Computed values

crystal; symmetry; case; lab value; method; remark; result
tetragonal Sc₂AuIn; No. 123; at 1 gigapascals; -; PET-OMat-S (machine-learned potential); -; volume 21 Å^3/atom
1T-niobium ditelluride; No. 164; -0.5% [11̄00] uniaxial strain; unstrained NbTe2 (C2/m): volume = 26.20 Å³/atom (diffraction); rVV10; -; volume 28 Å^3/atom
cubic Mo₆ZnSi; No. 200; -; -; r²SCAN; -; "crystal density 9.421 g/cm³; mean distance to the closest neighbouring atom 2.514 Å; lattice parameter a 4.904 Å; avg. NN distance at the Zn site (12 neighbors) 2.744 Å"
trigonal ordered In₀.₅Ga₀.₅Se; No. 156; [112̄0]–[0001] shear strain: +4.5%; -; PET-OMat-S+D3(BJ) (machine-learned potential); -; lowest optical phonon frequency at Γ (imaginary shown as negative) 15.21 cm-1
monoclinic Au₃Ag₂; No. 12; at 4 gigapascals; -; EAM (force field); -; lowest optical phonon frequency at Γ (imaginary shown as negative) 67.95 cm-1
hexagonal lanthanum yttrium oxide (LaYO₃); No. 187; -; -; LDA; doubtful: it includes the strain energy of another functional's geometry; enthalpy of formation -3.5 eV/atom
triclinic Au₂SbAsS₄; No. 1; (010) in-plane biaxial strain of -2%; -; GGA-PBEsol; doubtful; static dielectric constant 22
rhombohedral Ti₇TaC₄; No. 160; -; -; HSE; -; "density of electronic states g(E) within roughly 0.4 eV on either side of the Fermi level 0.355 states/eV per atom; Hill-averaged shear modulus GH 74.97 GPa; polycrystalline Young's modulus (Hill) 194.8 GPa; elastic stiffness coefficient c11 304.6 GPa; elastic stiffness coefficient c12 109.6 GPa; elastic stiffness coefficient c13 71.93 GPa"
trigonal ordered Mg₀.₂₅Cd₀.₇₅S; No. 156; -; -; r²SCAN; -; calculated band-gap energy 2.0 eV
tetragonal ordered NbSi₀.₇₅Ge₀.₂₅Se; No. 121; -; -; optPBE-vdW; doubtful: the reference from which the result counts may be unsound; ΔH_mix relative to NbSiSe (P4/nmm) and NbGeSe (P4/nmm) -0.183 meV/atom
orthorhombic molybdenum diselenide (MoSe₂); No. 58; -; -; MS0; -; density of electronic states g(E) within roughly 0.2 eV on either side of the Fermi level 0.344 states/eV per atom
hexagonal ZnSi₃; No. 187; -; -; HISS; -; "density of electronic states g(E) within roughly 0.2 eV on either side of the Fermi level 0.321 states/eV per atom; average vF 12.64 10⁵ m/s"